{"formula": "Co5Fe2Si", "sg": "Pbam", "xc": "PBEsol", "net magnetic moment μ [μ_B/atom]": 1.33}
{"formula": "ZrMnCu4", "sg": "F-43m", "xc": "PBEsol", "net magnetic moment μ [μ_B/atom]": 0.59}
{"formula": "TaTiO4", "sg": "P2/c", "case": "(001) surface plane, slab thickness = 7.5 Å", "xc": "r2SCAN+rVV10", "net magnetic moment μ [μ_B/atom]": 0.17}
{"formula": "CoRhTi4", "sg": "P4/mmm", "case": "(101) surface plane, slab thickness = 11.4 Å", "xc": "PBEsol", "remark": "doubtful: the cell isn't fully relaxed", "net magnetic moment μ [μ_B/atom]": 0.00}
{"formula": "Pt4Ni3Ga", "sg": "I4/mmm", "case": "(100) surface, 7.7 Å film", "xc": "HSE12s", "remark": "doubtful: the cells may be in different spin or electronic states, so their differences needn't come from the stated change", "net magnetic moment μ [μ_B/atom]": 0.58}
{"formula": "Fe3B", "sg": "Pnma", "case": "(010) surface plane, slab thickness = 13.0 Å", "xc": "PBEsol", "net magnetic moment μ [μ_B/atom]": 1.43}
{"formula": "UCu2Si2", "sg": "I4/mmm", "xc": "HSE06", "net magnetic moment μ [μ_B/atom]": 0.55, "observed": "saturation moment per atom = 0.31 μB (single crystal, 4.2 K, magnetisation)"}
{"formula": "Sn2FeSr3O9", "sg": "P-3m1", "xc": "MS-PBEl", "net magnetic moment μ [μ_B/atom]": 0.13}